According to HISS, Pd2Si (P4/nmm, No. 129) has an electronic density of states near the Fermi level (within about 0.4 eV) of 0.103 states/eV per atom.
At the r²SCAN level, Mn2BiS (C2/m) shows an electronic density of states near the Fermi level (within about 0.4 eV) of 0.322 states/eV per atom, a degree of spin polarisation around EF of -11.44 % and a maximum local spin moment of 4.362 Bohr magnetons.
According to GGA-PBEsol, In6Bi2SbTe2Se (Cm, No. 8) has an electronic density of states near the Fermi level (within about 0.4 eV) of 0.395 states/eV per atom and a highest phonon frequency at q = 0 for the cell used in the calculation of 139.9 cm⁻¹.
According to optPBE-vdW, Sr2Au2Zn3Si3 (C2, No. 5) has an electronic density of states near the Fermi level (within about 0.4 eV) of 0.368 states/eV per atom.
According to HSE12, Ca3YLu2Ir6 (Cmmm, No. 65) has an electronic density of states near the Fermi level (within about 0.4 eV) of 0.287 states/eV per atom.
According to DFT-LDA, VRh3 (R-3m, No. 166) has an electronic density of states near the Fermi level (within about 0.4 eV) of 0.779 states/eV per atom.
According to BEEF-vdW, YZnPtGe2 (F222, No. 22) has an electronic density of states near the Fermi level (within about 0.4 eV) of 0.230 states/eV per atom.
According to HSE, La5YAu4Ag2 (I4mm, No. 107) has an electronic density of states near the Fermi level (within about 0.4 eV) of 0.668 states/eV per atom.
At the optB86b-vdW level, Sn2PbSi (C2/m, No. 12) shows an electronic density of states near the Fermi level (within about 0.4 eV) of 0.220 states/eV per atom.
According to r2SCAN+D3(BJ), Zr2TiPd3Zn6 (Imm2, No. 44) has an electronic density of states near the Fermi level (within about 0.4 eV) of 0.417 states/eV per atom and a mixing energy relative to TiPdZn2 and ZrPdZn2 in the F-43m structure of -0.346 meV/atom.
Experimentally, CeCuAl3 (I4mm) has an ordered moment of 0.28 μB (for Ce, the largest in an amplitude-modulated structure, below 2.7 K, by neutron diffraction, on a single crystal). At the MS-PBEl level, CeCuAl3 (Fmm2) shows an electronic density of states near the Fermi level (within about 0.4 eV) of 1.038 states/eV per atom, a degree of spin polarisation around EF of 69.34 % and a maximum local spin moment of 0.732 Bohr magnetons.
At the r²SCAN level, LaLu2Y3Bi6 (C2/m, No. 12) shows an electronic density of states near the Fermi level (within about 0.4 eV) of 0.124 states/eV per atom, a highest phonon frequency at q = 0 for the cell used in the calculation of 161.6 cm⁻¹ and a mixing energy relative to LaYBi2 and LuYBi2 in the R-3m structure of 11.32 meV/atom.